Computed values

When unstrained MnO (rhombohedrally distorted rock salt, type-II antiferromagnetic, Fm-3m) is measured, the highest zone-centre phonon is 293.6 cm⁻¹ (single crystal, 4.3 K, inelastic neutron scattering). When MnO (P63mc) (on the lattice of CdO) is calculated with r2SCAN meta-GGA (remark: without LO-TO splitting), the ω_max(Γ) is 379 cm^-1. When Mg2SiSe4 (Fd-3m) (at 1.5 GPa) is calculated with DFT (PBEsol) (remark: without LO-TO splitting), the ω_max(Γ) is 399 cm^-1. We ran PET-OMAD-S (machine-learned potential) on As1 Ga3 In1 N3 (P3m1) (at the lattice parameters of InAl3N3As) (remark: without LO-TO splitting) and found that its ω_max(Γ) is 655 cm^-1. When Al1 Co2 Ni1 Pt1 Si1 (I212121) (-1.5% equibiaxial strain in (100), other strain components zero) is calculated with DFT (PBEsol) (remark: without LO-TO splitting), the ω_max(Γ) is 458 cm^-1. When Hf1 Pd2 Ti1 W2 (Imm2) (uniaxial [010] strain of +2.25%) is calculated with HSE06 hybrid DFT (remark: without LO-TO splitting), the ω_max(Γ) is 280 cm^-1. In the lab, PbWO4 (I41/a) shows a highest zone-centre phonon of 905 cm⁻¹ (scheelite, Ag W-O stretch, Raman). When scheelite-type PbWO4 (I41/a) is calculated with HSE06 hybrid DFT (remark: without LO-TO splitting), the ω_max(Γ) is 943 cm^-1. We ran PET-OMat-S (machine-learned potential) on Au1 Na1 S2 (Pmmm) (remark: without LO-TO splitting) and found that its ω_max(Γ) is 315 cm^-1. When Co3 Fe2 Ge1 (P-3m1) is calculated with MACE-MPA-0 (machine-learned potential) (remark: without LO-TO splitting), the ω_max(Γ) is 255 cm^-1.